r²SCAN+D3(BJ) gives NbMo3Se8 [Pmm2] a unit cell dimension a of 3.345 Å, a b-axis length of 12.86 Å, a cell parameter along the c axis of 5.794 Å, a density of 6.747 g/cm^3, an average nearest-neighbor distance of 2.537 Å and a shortest Nb–neighbor distance in the first coordination shell of 2.562 Å.
PBEsol gives CoGa2 intermetallic [P4/mmm] (lattice fixed to that of AgGa2) a net magnetic moment μ of 0.05 μ_B/atom.
r²SCAN gives HgPbSeTe [R3m] a unit cell dimension a of 4.423 Å, a cell parameter along the c axis of 21.25 Å, a density of 8.500 g/cm^3, an average nearest-neighbor distance of 2.914 Å, a shortest Hg–neighbor distance in the first coordination shell of 2.872 Å and a largest Hg–ligand distance in the first coordination shell of 3.230 Å.
PBEsol gives the indium gallium aluminum nitride InGa2Al2N5 [R3m] (biaxial ε_∥ = -0.8%, (11-20) plane) an atomic volume of 11.7 Å^3/atom.
PBEsol gives LiNbO3 [Pna21] (-1.2% biaxial strain in the (001) plane) a ΔE vs. the undeformed cell of 2.738 meV atom⁻¹ and a mean in-plane stress (negative in compression) of -3.035 GPa.
PBE gives the cobalt hydride CoH3 [R-3c] an atomic volume of 5.5 Å^3/atom.
PBE predicts that AlGa2P2As [P3m1] has a bulk modulus B_0 of 73 GPa.
r²SCAN gives the titanium bismuth aluminum oxide TiBiAl2O6 [R32] a net magnetic moment μ of 0.10 μ_B/atom.
GLLB-SC predicts that PbSi5C6 [P3m1] has a calculated E_g^dir of 1.314 eV.
PET-OMAD-S (machine-learned potential) gives dipotassium trisulfide [Cmc21] (biaxial ε_∥ = +3%, (001) plane) a ΔE vs. the undeformed cell of 5.032 meV atom⁻¹ and a mean in-plane stress (negative in compression) of 1.011 GPa.
PET-MAD-S 1.6 (machine-learned potential) predicts that the barium cadmium bismuth fluoride BaCdBiF [P4/nmm] has an atomic volume of 27.0 Å^3/atom.
As measured, Cd (P63/mmc) has a volume of 21.59 Å³/atom (diffraction). LDA predicts that elemental cadmium [P6/mmm] has an atomic volume of 20.3 Å^3/atom.
EAM (force field) gives TiMo3Fe8 [P3m1] a minimum optical phonon frequency ω_min at the Γ point (imaginary modes negative) of 101.1 cm^-1.
PBEsol gives TaNb3Co8 intermetallic [R3m] (biaxial ε_∥ = -1.5%, (0001) plane) a unit cell dimension a of 4.628 Å, a cell parameter along the c axis of 23.27 Å, a density of 10.75 g/cm^3, an average nearest-neighbor distance of 2.450 Å, a shortest Nb–neighbor distance in the first coordination shell of 2.711 Å and a largest Nb–ligand distance in the first coordination shell of 2.891 Å.
PBE predicts that the titanium iridium nickel silicide TiIr2NiSi4 [Pm] has a N(E) within ~0.2 eV of E_F of 0.561 states/eV per atom.
MACE-MPA-0 (machine-learned potential) gives the indium gallium antimonide InGa3Sb4 [P3m1] a bulk modulus B_0 of 46 GPa.
PBEsol predicts that the tantalum niobium oxide TaNbO5 [Pmn21] (biaxial ε_∥ = +3%, (001) plane) has a hole effective mass (harmonic mean over directions) of 2.062 m_e, a ΔE vs. the undeformed cell of 20.70 meV atom⁻¹ and a mean in-plane stress (negative in compression) of 7.373 GPa.
As measured, Cs3Sb2Cl9 (orthorhombic beta phase, Pnma) at ambient pressure has an optical gap of 2.86 eV (UV-vis absorption). HSE06@PBE gives α-caesium antimony chloride [P321] (at p = 6 GPa) a calculated E_g^dir of 2.457 eV.
PBE predicts that scandium monoarsenide [Fm-3m] (lattice fixed to that of ScP) (remark: without LO-TO splitting) has a top zone-centre optical mode of 280 cm^-1.
PBEsol gives MgB2ZrO6 [R-3] a calculated E_g^dir of 4.379 eV.
PBE gives In3GaO6 [R3] an atomic volume of 12.6 Å^3/atom.
PBE+rVV10L predicts that sylvanite AgAuTe4 (remark: doubtful: it includes the strain energy of another functional's geometry) has an E_f of -0.05 eV per atom.
PBEsol predicts that RuCuAl2 intermetallic [P4/mmm] has a N(E) within ~0.2 eV of E_F of 0.374 states/eV per atom, a Fermi velocity averaged over the Fermi surface of 6.362 10⁵ m/s, a Voigt–Reuss–Hill shear modulus of 75.36 GPa, a Young's modulus (Voigt–Reuss–Hill average) of 198.1 GPa, an elastic stiffness constant C11 of 312.5 GPa and an elastic stiffness constant C12 of 75.70 GPa.
r²SCAN gives Cd2HgTe3 [I-4m2] (-2.4% biaxial strain in the (001) plane, other dimensions held) a ΔE vs. the undeformed cell of 12.44 meV atom⁻¹ and a mean in-plane stress (negative in compression) of -2.338 GPa.